formula; space group; system; experiment; method; remark; result
ordered In0.75Ga0.25Te0.25Se0.75; Pm; -; -; LDA; doubtful: it relaxed to a cell whose proportions differ from the given one's by over 8%; volume 25 Å³ per atom
PbBaBO3Br; P3; -; -; r²SCAN; -; static dielectric constant 9
Y4Sb2S3; P-3m1; lattice parameters set to Bi4Sb2S3 values; -; HSE06+D3(BJ); -; lowest optical phonon at the zone centre (negative if imaginary) 37.49 cm⁻¹
Ga2PtRh3; P2/m; -; -; r2SCAN+SOC; -; volume 14 Å³ per atom
Ni2YGeAs; I4mm; -; -; PBEsol; -; "elastic constant C33 207.5 GPa; elastic constant C44 67.56 GPa; Poisson's ratio (Hill average) 0.309; longitudinal speed of sound in a polycrystal 5.273 km/s; transverse speed of sound in a polycrystal 2.772 km/s; elastic Debye temperature 369.9 K"
NiB; Pnma; -; NiB (Cmcm): volume = 8.02 Å³/atom (diffraction); PET-OMAD-S (machine-learned potential); -; volume 8 Å³ per atom
Ga2MgGe; P4/mmm; -; -; WC; -; volume 18 Å³ per atom
Si3GeN4O2; P1; -; -; PBEsol; -; static dielectric constant 7
SrCaY2Au4Zn4; C2/m; +2.4% biaxial strain in the (001) plane; -; r²SCAN; -; volume 23 Å³ per atom
BiCaSe3; C2/m; -; -; PET-OMAD-S (machine-learned potential); -; volume 30 Å³ per atom
InSnCu2Au2; I4mm; -; -; r2SCAN+rVV10; -; volume 18 Å³ per atom
Mo3Ti3C4N2; P4mm; -; -; PET-OMAD-S (machine-learned potential); -; "shear modulus (Hill average) 140.9 GPa; Young's modulus (Hill average) 362.0 GPa; elastic constant C11 465.4 GPa; elastic constant C12 245.6 GPa; elastic constant C13 138.8 GPa; elastic constant C33 550.1 GPa"